KZrSe2F in P21/m, S substituting for Se (5-fold site), 1 in 16
functional: DFT-r2SCAN
lattice constant a: 7.648 Å
lattice constant b: 3.874 Å
lattice constant c: 8.999 Å
mean distance from the doped site to its 2 nearest neighbours: 2.510 Å
change in volume per atom: -0.602 %

Mo3WSe4Te4, sheet
functional: DFT-HSE06
lattice constant a: 3.398 Å
lattice constant b: 11.78 Å
height between the outermost atoms: 3.456 Å

rhombohedral GaIn3Se4 in R3m, #160
functional: r²SCAN+D3(BJ)
lattice constant a: 3.953 Å
lattice constant c: 50.14 Å

rhombohedral Sn2Pd4ScY in R-3m, #166, Sb_Sn, site fraction 1/8
functional: DFT-r2SCAN
lattice constant a: 4.658 Å
lattice constant c: 23.62 Å
mean distance from the doped site to its 14 nearest neighbours: 3.100 Å
change in volume per atom: 0.040 %

rhombohedral BaTiO3 in R3m, Gd substituting for Ti, 1 in 7
functional: DFT-PBEsol
lattice constant a: 5.720 Å
lattice constant c: 7.027 Å
mean distance from the doped site to its 6 nearest neighbours: 2.217 Å
change in volume per atom: 4.585 %

L10 IrNb, Lu_Nb, 6.25% Lu-doped
functional: DFT-r2SCAN
lattice constant a: 2.882 Å
lattice constant c: 3.854 Å
mean distance from the doped site to its 12 nearest neighbours: 2.902 Å
change in volume per atom: 1.050 %

TiSn3S4Se4 in Pm, Al substituting for Sn (site 3 of 3), 1 in 6
functional: r²SCAN+D3(BJ)
lattice constant a: 6.336 Å
lattice constant b: 3.608 Å
lattice constant c: 12.18 Å
mean distance from the doped site to its 6 nearest neighbours: 2.516 Å
change in volume per atom: -2.380 %

orthorhombic Al2In2NP3 in Pmm2, #25
functional: DFT-r2SCAN
lattice constant a: 3.887 Å
lattice constant b: 7.671 Å
lattice constant c: 5.354 Å

Nb2TaMo5W in Cm
functional: DFT-r2SCAN
remark: doubtful: the k-mesh, or the interpolation on it, may be too coarse
lattice constant a: 13.17 Å

tetragonal Cu3AsSe4 in I-42m, #121, Cr_As, site fraction 1/4
functional: DFT-r2SCAN
lattice constant a: 5.537 Å
lattice constant c: 11.07 Å
mean distance from the doped site to its 4 nearest neighbours: 2.378 Å
change in volume per atom: -0.961 %

tetragonal zircon BVO, Cd_V, site fraction 1/6
functional: DFT-PBEsol
lattice constant a: 7.169 Å
lattice constant c: 6.597 Å
mean distance from the doped site to its 4 nearest neighbours: 2.117 Å
change in volume per atom: -0.774 %

orthorhombic Au3Zr in Pmmn, #59
functional: DFT-r2SCAN
lattice constant a: 4.842 Å
lattice constant b: 6.129 Å
lattice constant c: 4.922 Å
density: 15.51 g/cm³
mean distance to the nearest neighbour: 2.875 Å
shortest distance between two atoms: 2.870 Å
experiment: a = 4.802 Å (polycrystal, X-ray Rietveld refinement, on the paper's own axes)

orthorhombic Ta3HfSi2 in Fmm2, #42
functional: DFT-r2SCAN
lattice constant a: 5.085 Å
lattice constant b: 8.896 Å
lattice constant c: 8.771 Å

orthorhombic Pt5RhY2 in Pbam, #55
functional: DFT-r2SCAN
lattice constant a: 5.790 Å
lattice constant b: 11.59 Å
lattice constant c: 4.058 Å

tetragonal Al2NiRu2 in I4mm, #107
functional: DFT-r2SCAN
lattice constant a: 2.955 Å
lattice constant c: 14.64 Å

tetragonal Al3Pd2Co in P4/mmm, #123
functional: DFT-r2SCAN
lattice constant a: 2.930 Å
lattice constant c: 9.293 Å

cubic PtFr2Cl6 in Fm-3m, #225
functional: DFT-r2SCAN
lattice constant a: 10.49 Å

tetragonal LaVO4 in I41/amd, Sb substituting for V, 1 in 6
functional: DFT-r2SCAN
lattice constant a: 7.485 Å
lattice constant c: 6.616 Å
mean distance from the doped site to its 4 nearest neighbours: 1.872 Å
change in volume per atom: 1.631 %

triclinic Cu2CaSb2O4Se2 in P-1, #2, P_Se, site fraction 1/8
functional: r²SCAN+D3(BJ)
lattice constant a: 3.727 Å
lattice constant b: 3.727 Å
lattice constant c: 13.01 Å
mean distance from the doped site to its 4 nearest neighbours: 2.260 Å
change in volume per atom: -0.300 %

Bi4Sb2SeTe8, Cd_Sb in a sheet, site fraction 1/4
functional: DFT-PBEsol
lattice constant a: 4.278 Å
lattice constant b: 11.31 Å
height between the outermost atoms: 7.599 Å
change in area per atom: -0.583 %

hexagonal TiHf5N6 in P-6m2, #187, Zr_Ti, site fraction 1/4
functional: DFT-r2SCAN
lattice constant a: 3.123 Å
lattice constant c: 16.19 Å
mean distance from the doped site to its 6 nearest neighbours: 2.257 Å
change in volume per atom: 0.932 %

Hf3GeO8 in I-42m, Si substituting for Ge, 1 in 4
functional: DFT-r2SCAN
lattice constant a: 4.972 Å
lattice constant c: 10.43 Å
mean distance from the doped site to its 4 nearest neighbours: 1.668 Å
change in volume per atom: -0.560 %

HfTi2Ga2 in P4/mbm
functional: DFT-r2SCAN
lattice constant a: 7.252 Å
lattice constant c: 3.248 Å

orthorhombic ScLaC in Pmmn, #59, Y_La, site fraction 1/12
functional: DFT-r2SCAN
lattice constant a: 3.557 Å
lattice constant b: 4.624 Å
lattice constant c: 8.424 Å
mean distance from the doped site to its 2 nearest neighbours: 2.419 Å
change in volume per atom: -1.034 %